When trigonal Hf2Si4C3Ge3 [P3m1] is calculated with optB88-vdW (remark: doubtful: it includes the strain energy of another functional's geometry), the formation enthalpy is 0.11 eV per atom.

When CaMn2Sb2 [P-3m1] (at 6 GPa) is calculated with DFT-PBE, the ΔV/V is -10.69 %.

When trigonal ordered AlTe0.5Se0.25S0.25 [P3m1] is calculated with hybrid DFT (HSE06), the calculated direct gap Eg,dir is 2.195 eV.

We ran PW91 on Cd3In2GeO8 [Cm] (remark: doubtful) and found that its hole eff. mass (directional harmonic avg.) is 5.438 m₀.

We ran DFT (LDA) on trigonal TaWS4 [P-3m1] ((0001)-plane biaxial strain: +2.4%) (remark: doubtful) and found that its density of states within about 0.4 eV of the Fermi energy is 0.329 states/eV per atom.

We ran vdW-DF-cx on K2NiF4-type C2S and found that its average volume per atom is 10.7 Å³/atom. Measurements on Ca2SiO4 (P21/c) find a volume of 12.32 Å³/atom (diffraction).

We ran MACE-MPA-0 (machine-learned potential) on CdSnO3 [Cm] (+1% biaxial strain in the (100) plane) and found that its average volume per atom is 13.3 Å³/atom.

When β-LiAl [Fd-3m] is calculated with DFT (LDA), the formation enthalpy is -0.21 eV per atom. In the lab, LiAl (Fd-3m) shows a formation enthalpy of -48.6 kJ/mol, or -0.252 eV/atom (experimental value quoted from Barin's thermochemical tables).

We ran DFT-PBE on monoclinic Al4B3P7 [Cm] ((001)-plane biaxial strain: +0.5%) and found that its average volume per atom is 16.7 Å³/atom.

When Mo2GaC MAX phase [P63/mmc] is calculated with DFT-PBE, the average volume per atom is 13.4 Å³/atom.

When a sheet of AlI3 (+3% biaxial strain in its plane) is calculated with DFT (r2SCAN), the average distance from each atom to its closest neighbor is 2.791 Å, the thickness d from the bottommost to the topmost atom is 3.156 Å, the min. I–1NN distance is 2.791 Å and the maximum distance from I to its first-shell neighbors is 2.791 Å.

When Co4GeSi3 [R3] (+3% biaxial strain in the (10-10) plane) is calculated with DFT-PBEsol, the strain energy Es is 23.52 meV atom⁻¹ and the mean in-plane stress (negative in compression) is 10.96 GPa.

We ran HSE06@PBE on monoclinic ordered Ge0.25Si0.75 [Cm] (uniaxially strained by -0.75% along [100]) and found that its calculated direct gap Eg,dir is 1.216 eV.

When trigonal ScBiAl2O6 [P-3m1] is calculated with MACE-MPA-0 (machine-learned potential), the formation enthalpy is -2.73 eV per atom.

We ran mBJ on LaBi3O8 [Cm] (+4.5% biaxial strain in the (100) plane) and found that its calculated direct gap Eg,dir is 1.700 eV.

We ran PET-OMAD-S (machine-learned potential) on orthorhombic TiVSi4 [F222] ((100)-plane biaxial strain: -1%) and found that its strain energy Es is 3.367 meV atom⁻¹ and its mean in-plane stress (negative in compression) is -4.101 GPa.